Task: estimate the PET-OMAD-S (machine-learned potential) result for KLi3H8N4 (I-4).
Answer: lowest optical phonon at the zone centre (negative if imaginary) 91.45 cm⁻¹

Q: What does LDA give for Ba2ZrTiO6 (Fm-3m) (+1% biaxial strain in the (001) plane)?
A: The volume is 13.4 Å³/atom.

Q: What does PBE give for D03 Ni3Sn?
A: The formation energy is -0.14 eV/atom.
Experiment gives Ni3Sn (P63/mmc) a formation enthalpy of -93.8 kJ/mol.

Task: estimate the LDA result for monoclinic NbTe2 (at 1.5 GPa).
Answer: density of states at the Fermi level 0.414 states/eV per atom

Q: What does PBEsol give for Ga3V3N8 (P-6) (+3% uniaxial strain along [0001])?
A: The computed smallest direct gap is 0.681 eV.

Task: estimate the PBE0@PBE result for orthorhombic antiperovskite Ca3NAs.
Answer: computed smallest direct gap 2.568 eV

Task: estimate the r²SCAN result for Zr2N (P42/mnm) (+2.4% uniaxial strain along [001]).
Answer: lattice constant a 5.386 Å, lattice constant c 3.383 Å, density 6.647 g/cm³, mean distance to the nearest neighbour 2.255 Å, shortest distance from N to its first shell of neighbours 2.255 Å and longest distance from N to its first shell of neighbours 2.297 Å

Task: estimate the PBE result for Sm2Fe9Co6Al2 (R-3m).
Answer: lattice constant a 8.415 Å and lattice constant c 12.58 Å

Task: estimate the PBEsol result for Mg3P2 (P-3m1) (-1% biaxial strain in the (0001) plane).
Answer: energy relative to the unstrained cell 1.882 meV/atom and mean in-plane stress, positive in tension -1.590 GPa

Task: estimate the MACE-MPA-0 (machine-learned potential) result for NiPb3P4 (I-42m) (+2% biaxial strain in the (100) plane).
Answer: energy relative to the unstrained cell 1.215 meV/atom and mean in-plane stress, positive in tension 0.397 GPa

Q: What does PBEsol give for HfZrO4 (P21/c) (-3% biaxial strain in the (001) plane)?
A: The energy relative to the unstrained cell is 25.71 meV/atom and the mean in-plane stress, positive in tension is -11.04 GPa.

Q: What does PBE give for PbCdSe2 (R-3m)?
A: The formation energy is -0.52 eV/atom.

Task: estimate the PBEsol result for LaZn2 (P6/mmm) (at 1 GPa).
Answer: volume 21.1 Å³/atom
As measured, LaZn2 (Imma) at ambient pressure has a volume of 23.00 Å³/atom (diffraction).

Task: estimate the PBEsol result for TaVP2 (Pmm2).
Answer: formation energy -0.94 eV/atom

Task: estimate the PBEsol result for Cd3SSeTe (P3m1).
Answer: formation energy -0.49 eV/atom

Q: What does HSE03 give for Ba2RuTaO6 (P4/mmm)?
A: The computed band gap is 0.00 eV.